Crystal & Space group & Case & Method & Result & experiment \\
\hline
RbNaZn2P2 & P4mm & - & r2SCAN+D4 & lowest zone-center optical phonon frequency (negative if imaginary) 78.00 cm⁻¹ & - \\
HfZrCoNi & Amm2 & +1% (001) biaxial strain & PBEsol & lowest zone-center optical phonon frequency (negative if imaginary) 112.8 cm⁻¹ & - \\
K$_{2}$HfH$_{6}$ & P$\bar{6}$2m & +0.5% (0001) biaxial strain & r2SCAN & lowest zone-center optical phonon frequency (negative if imaginary) 84.98 cm⁻¹; mean clamped-ion dielectric constant 3.516; orientationally averaged refractive index in the long-wavelength limit 1.875; birefringence (n$_{e}$ − n$_{o}$) 0.179 & - \\
IrBiSe & P2$_{1}$3 & - & PBEsol & lowest zone-center optical phonon frequency (negative if imaginary) 78.10 cm⁻¹; average κ$_{L}$ at 300 K 13.59 W/(m·K); average lattice thermal conductivity of the isotopically pure crystal at 300 K 13.68 W/(m·K) & - \\
2H-tungsten disulfide & P6$_{3}$/mmc & [11$\bar{2}$0]–[0001] shear strain: +1.12% & MACE-MPA-0+D3(BJ) (machine-learned potential) & lowest zone-center optical phonon frequency (negative if imaginary) 20.41 cm⁻¹ & - \\
NaRhS$_{2}$ & R$\bar{3}$m & - & r2SCAN+D3(BJ)-ATM & lowest zone-center optical phonon frequency (negative if imaginary) 141.6 cm⁻¹; mean clamped-ion dielectric constant 9.639; orientationally averaged refractive index in the long-wavelength limit 3.105 & - \\
gallium monoxide & I4/mmm & - & PBEsol & lowest zone-center optical phonon frequency (negative if imaginary) 177.7 cm⁻¹ & - \\
LiThNSe & R$\bar{3}$m & [11$\bar{2}$0]–[1$\bar{1}$00] shear strain: +6.75% & PBE0-1/3 & lowest zone-center optical phonon frequency (negative if imaginary) 84.74 cm⁻¹ & - \\
V2B3 & Cmcm & +1% uniaxial strain along [100] & r2SCAN & lowest zone-center optical phonon frequency (negative if imaginary) 188.8 cm⁻¹ & - \\
V$_{4}$GaSn & P4/mmm & - & PBEsol & lowest zone-center optical phonon frequency (negative if imaginary) 119.0 cm⁻¹ & - \\
Cu$_{3}$Se$_{2}$ & R32 & - & MACE-MPA-0 (machine-learned potential) & lowest zone-center optical phonon frequency (negative if imaginary) 86.09 cm⁻¹ & - \\
TaZr$_{3}$CN$_{3}$ & Pmm2 & - & PBEsol & lowest zone-center optical phonon frequency (negative if imaginary) 113.9 cm⁻¹; λ$_{e}$-ph 0.848; electronic mean free path ℓ at 300 K 4.264 nm & - \\
Y$_{3}$AsBi$_{2}$ & P$\bar{3}$m1 & in the Y$_{3}$PBi$_{2}$ lattice & HSE06 & lowest zone-center optical phonon frequency (negative if imaginary) 74.48 cm⁻¹ & - \\
hafnium silicate & I4$_{1}$/amd & - & PBEsol & lowest zone-center optical phonon frequency (negative if imaginary) 135.6 cm⁻¹; average κ$_{L}$ at 300 K 19.64 W/(m·K); phonon thermal conductivity perpendicular to the c-axis at 300 K 18.96 W/(m·K); c-axis lattice thermal conductivity at 300 K 21.00 W/(m·K); average lattice thermal conductivity of the isotopically pure crystal at 300 K 19.77 W/(m·K) & thermal conductivity 11 W/(m K) (polycrystal, 295 K), thermal conductivity 13.3 W/(m K) (polycrystal, 97.6% dense, 303 K, laser flash and hot disk) \\
hafnium indium carbide & R$\bar{3}$m & - & PET-OMat-S (machine-learned potential) & lowest zone-center optical phonon frequency (negative if imaginary) 75.67 cm⁻¹ & - \\
SnGeHfO$_{6}$ & P312 & - & r2SCAN & lowest zone-center optical phonon frequency (negative if imaginary) 79.02 cm⁻¹ & - \\